Calculated properties

Compound; Symmetry; System; Theory; Remark; Result; experiment
ordered Hg₀.₅Zn₀.₅Se; P3m1, no. 156; -; DFT-LDA; -; cell volume per atom 24.8 Å³ per atom; -
quartz (silicon dioxide); P3₂21, no. 154; under 20 GPa pressure; GLLB-SC; -; conduction-band effective mass 0.49 mₑ; SiO2 (amorphous): electron mass = 0.5 m_e (film, tunnelling effective mass, thermally grown thin oxide, Fowler-Nordheim tunnelling)
ordered Hf₀.₅Zr₀.₅O₂; P-4m2, no. 115; +1% strain applied along the [110] axis; DFT (PBE); -; average strain perpendicular to the loading direction -0.193 %; -
ReWSe₂Te₂; P3m1, no. 156; -; rVV10; -; "calculated density 9.022 g/cm3; average nearest-neighbor distance 2.634 angstrom; unit-cell edge length a 3.507 angstrom; cell length c 13.54 angstrom; average of the 6 shortest interatomic distances from the Re site 2.646 angstrom"; -
Ni₃Sr₄F₁₄; P-62m, no. 189; -; PBE+U; -; largest on-site spin moment 1.840 μ_B; -
fluorite calcium difluoride; -; -0.5% strain applied along the [001] axis; DFT (PBE); -; cell volume per atom 13.9 Å³ per atom; unstrained CaF2 (Fm-3m): volume = 13.59 Å³/atom (diffraction)
ordered W₀.₇₅Mo₀.₂₅STe; Pm, no. 6; -; PET-OMat-S (machine-learned potential); doubtful: it includes the strain energy of another functional's geometry; ΔEf -0.34 eV/atom; -
ordered GaP₀.₅As₀.₅; P3m1, no. 156; -; r2SCAN meta-GGA; -; lowest zone-centre optic mode frequency (negative when imaginary) 73.31 cm⁻¹; -
Ti₂ZrBa₃O₉; Cmm2, no. 35; -; PBE0; -; calculated minimum vertical band gap 4.708 eV; -
ordered Hf₀.₂₅Ti₀.₇₅Si; P2₁/m, no. 11; +3% equibiaxial strain in (001); MACE-MPA-0 (machine-learned potential); -; "ΔE vs. the undeformed cell 25.76 meV per atom; average of the two in-plane principal stresses (tension taken as positive) 8.465 GPa"; -
Sn2SSe; Pmm2; -; DFT (PBEsol); -; ΔEf -0.44 eV/atom; -
YDy; P-6m2, no. 187; -; PET-OMat-S (machine-learned potential); -; lowest zone-centre optic mode frequency (negative when imaginary) 70.81 cm⁻¹; -
In4GaBAs6; Cm; -; PET-OMAD-S (machine-learned potential); -; lowest zone-centre optic mode frequency (negative when imaginary) 38.07 cm⁻¹; -
RuNbO₄; Cmmm, no. 65; +1% equibiaxial strain in (010); PET-MAD-S 1.6 (machine-learned potential); -; cell volume per atom 11.3 Å³ per atom; -
NbTaCN; P4/mmm, no. 123; -2.4% equibiaxial strain in (100); r2SCAN meta-GGA; -; cell volume per atom 10.6 Å³ per atom; -
ZrTa2Ge3; P-3m1; -; DFT (PBE); doubtful: it includes the strain energy of another functional's geometry; ΔEf -0.17 eV/atom; -
Sn₂HgAu₉; C2, no. 5; +2% equibiaxial strain in (001); r2SCAN meta-GGA; -; cell volume per atom 19.1 Å³ per atom; -
B₄N₃P; Pmm2, no. 25; -; PBE+D3(BJ); -; conduction-band effective mass 0.59 mₑ; -
cubic diamond (carbon); -; under 1.5 GPa pressure; BLYP; -; cell volume per atom 6.0 Å³ per atom; C (Fd-3m) at ambient pressure: volume = 5.67 Å³/atom (313 K, diffraction)
Ni₃BiF₁₂; Im-3m, no. 229; -; PBE+U; -; cell volume per atom 15.9 Å³ per atom; -
beta-disodium disulfide; P6₃/mmc, no. 194; -1.5% equibiaxial strain in (11-20); DFT (PBEsol); doubtful; "one-third of the trace of the high-frequency dielectric tensor 4.393; directionally averaged long-wavelength refractive index 2.096"; -
InNa₅Se₂S₂; P2₁, no. 4; uniaxial ε_[001] = +1%, ε⊥ = 0; DFT (PBEsol); -; conduction-band effective mass 0.23 mₑ; -
ordered Hf₀.₅Zr₀.₅SeTe; Pm, no. 6; -; optB88-vdW; -; calculated band-gap energy 0.00 eV; -
TiSiCSn; R3m, no. 160; -; DFT (PBE); -; "mean density of states in a window of roughly ±0.2 eV centred on EF 0.620 states/eV per atom; mean Fermi speed 2.521 10⁵ m/s; spin polarisation near the Fermi level 28.13 %; largest on-site spin moment 0.382 μ_B"; -
PtZrS₂Se₂; -; freestanding sheet, uniaxial strain of +0.75% in the sheet plane, transverse to the shortest primitive vector; DFT (PBE); -; "unit-cell edge length a 3.688 angstrom; unit cell dimension b 6.095 angstrom; average nearest-neighbor distance 2.492 angstrom; vertical height h between the lowest and highest atoms 3.303 angstrom; distance from zirconium to the closest atom in its first coordination shell 2.507 angstrom; largest Zr–ligand distance in the first coordination shell 2.772 angstrom"; -
PdBi₂; I4/mmm, no. 139; -; DFT (PBEsol); -; cell volume per atom 24.1 Å³ per atom; volume = 24.46 Å³/atom (diffraction)
hafnium monosilicide; P6₃/mmc, no. 194; under 1.5 GPa pressure; DFT (PBE); -; cell volume per atom 19.9 Å³ per atom; HfSi (Pnma) at ambient pressure: volume = 16.97 Å³/atom (diffraction)
VNbTaN₃; P-6m2, no. 187; 14% unlike-species pairs, P-6m2 ordering; DFT (PBEsol); doubtful: it includes the strain energy of another functional's geometry; E − E(P3m1 ordering) -0.327 meV per atom; -
TiTaGe2Si2; F222; -; PW91; -; cell volume per atom 15.4 Å³ per atom; -
PSN; Amm2, no. 38; -; RPBE; -; ΔEf -2.23 eV/atom; -
Cu4WO4; I4/mmm; -; DFT-LDA; doubtful: the gap is so narrow that the bands may be inverted; hole eff. mass (directional harmonic avg.) 0.166 mₑ; -
Ti2CrMoAl12; P4/mmm; -; DFT (PBEsol); -; total magnetic moment per atom 0.10 μB per atom; -